Compound; Symmetry; Method; Result; experimental value
tetragonal LaPt₂Ni; P4/mmm; PBEsol; "elastic constant C13 122.4 GPa; elastic constant C33 238.0 GPa; elastic constant C44 59.33 GPa; Poisson's ratio (Hill average) 0.333; longitudinal speed of sound in a polycrystal 4.034 km/s; transverse speed of sound in a polycrystal 2.020 km/s"; -
tetragonal LiLa₂AuO₂S₂; P-4m2; PBEsol; "elastic constant C13 57.04 GPa; elastic constant C33 103.2 GPa; elastic constant C44 29.17 GPa; Poisson's ratio (Hill average) 0.304; longitudinal speed of sound in a polycrystal 4.369 km/s; transverse speed of sound in a polycrystal 2.318 km/s"; -
hexagonal Mn₃Sn; -; PBEsol; "elastic constant C13 97.17 GPa; elastic constant C33 347.3 GPa; elastic constant C44 66.00 GPa; largest spin moment on one atom 1.659 μB; Poisson's ratio (Hill average) 0.304; longitudinal speed of sound in a polycrystal 5.571 km/s"; C13 = 18.1 GPa (hexagonal kagome, antiferromagnetic, single crystal, 300 K, resonant ultrasound spectroscopy), C33 = 165.3 GPa (hexagonal kagome, antiferromagnetic, single crystal, 300 K, resonant ultrasound spectroscopy), C44 = 52 GPa (hexagonal kagome, antiferromagnetic, single crystal, 300 K, resonant ultrasound spectroscopy), ordered moment = 3 μB (hexagonal, AB-stacked breathing kagome, for Mn, neutron diffraction)
Hf2O; P-3m1; r2SCAN; "elastic constant C13 124.0 GPa; elastic constant C33 326.8 GPa; elastic constant C44 124.0 GPa; Poisson's ratio (Hill average) 0.253; longitudinal speed of sound in a polycrystal 5.030 km/s; transverse speed of sound in a polycrystal 2.893 km/s"; -
tetragonal Y₂PdMn₃Sn₄; P-4m2; r2SCAN; "elastic constant C13 55.25 GPa; elastic constant C33 93.06 GPa; elastic constant C44 14.43 GPa; largest spin moment on one atom 4.238 μB; Poisson's ratio (Hill average) 0.363; longitudinal speed of sound in a polycrystal 3.572 km/s"; -
HfZrIr2Co2In2; P-4m2; r2SCAN; "elastic constant C13 142.9 GPa; elastic constant C33 241.2 GPa; elastic constant C44 100.7 GPa; largest spin moment on one atom 1.399 μB; orbital moment of the most magnetic element 0.035 μB; Poisson's ratio (Hill average) 0.312"; -
tetragonal Fe₂PtNiN; P4/mmm; rVV10; "elastic constant C13 143.7 GPa; elastic constant C33 348.5 GPa; elastic constant C44 76.28 GPa; largest spin moment on one atom 2.511 μB; magnetocrystalline anisotropy (positive for an easy axis) 0.274 meV/atom; magnetocrystalline anisotropy per volume (positive for an easy axis) 3.783 MJ/m³"; -
Ta2In; I4/mmm; HSE06; "elastic constant C13 100.0 GPa; elastic constant C33 219.0 GPa; elastic constant C44 119.3 GPa; Poisson's ratio (Hill average) 0.267"; -
SrPtBr6; R-3; AM05; "elastic constant C13 21.79 GPa; elastic constant C33 48.02 GPa; elastic constant C44 10.70 GPa; Poisson's ratio (Hill average) 0.365; longitudinal speed of sound in a polycrystal 2.734 km/s; transverse speed of sound in a polycrystal 1.261 km/s"; -
tetragonal ordered Mg₀.₂₅Cd₀.₅Zn₀.₂₅S; P-42m; GAM; "elastic constant C13 44.35 GPa; elastic constant C33 70.33 GPa; elastic constant C44 31.52 GPa; Poisson's ratio (Hill average) 0.317; longitudinal speed of sound in a polycrystal 4.667 km/s; transverse speed of sound in a polycrystal 2.417 km/s"; -
CaLa2CoO6; R-3; r2SCAN; "elastic constant C13 100.9 GPa; elastic constant C33 255.8 GPa; elastic constant C44 57.70 GPa; largest spin moment on one atom 0.797 μB; Poisson's ratio (Hill average) 0.329; longitudinal speed of sound in a polycrystal 6.034 km/s"; -
tetragonal TiTaNiAl₅; P4/mmm; r2SCAN; "elastic constant C13 76.99 GPa; elastic constant C33 233.9 GPa; elastic constant C44 96.85 GPa; largest spin moment on one atom 0.581 μB; Poisson's ratio (Hill average) 0.242; longitudinal speed of sound in a polycrystal 6.514 km/s"; -